According to LAK, HfTaMo2Ge2 (P4mm) has a volume of 17.3 Å³/atom.
According to GGA-PBEsol, Tl3AsS3 (R3m) has a volume of 25.7 Å³/atom. In the lab, it shows a volume of 26.41 Å³/atom (diffraction).
At the GGA-PBEsol level, UReB3 (P63/mmc) (+2.4% biaxial strain in the (0001) plane) shows a volume of 11.5 Å³/atom. In experiments on unstrained UReB3 (P63/mmc), the volume is 11.40 Å³/atom (diffraction).
According to GGA-PBEsol, CdHfO3 (R-3) has a volume of 13.0 Å³/atom.
At the vdW-DF-cx level, Ba4Bi2Se (I4/mmm) shows a volume of 45.7 Å³/atom.
According to GGA-PBEsol, Al3 Cu3 Rh1 (No. 160) has a volume of 13.4 Å³/atom.
At the DFT-LDA level, HfZrAg (I4mm) shows a volume of 19.6 Å³/atom.
According to PET-MAD-S 1.6 (machine-learned potential), CsCl-type SrTe has a volume of 33.8 Å³/atom.
At the DFT-LDA level, Bi2 Ge1 Se2 Te2 (No. 166) (under an applied pressure of 2 GPa) shows a volume of 26.2 Å³/atom.
At the PET-OMat-S (machine-learned potential) level, Cr2 N4 Ta1 W1 (No. 156) shows a volume of 11.5 Å³/atom.
At the GGA-PBEsol level, Cu2 Ga1 Mn1 Se4 (No. 121) shows a volume of 21.5 Å³/atom.
According to rev-vdW-DF2, Mo1 Nb2 S8 Ta1 (No. 187) has a volume of 19.0 Å³/atom.
According to rVV10, C4H4TlI3N2 (No. 2) (+1.5% [010] uniaxial strain) has a volume of 20.3 Å³/atom.
At the WC level, Hg1 Mg1 Pd1 Zr1 (No. 216) shows a volume of 18.6 Å³/atom.
At the HSE level, Li2 Mg1 S6 Y3 (No. 12) shows a volume of 19.7 Å³/atom.
At the PET-OMat-S (machine-learned potential) level, Co1 Mn5 (No. 65) shows a volume of 11.2 Å³/atom.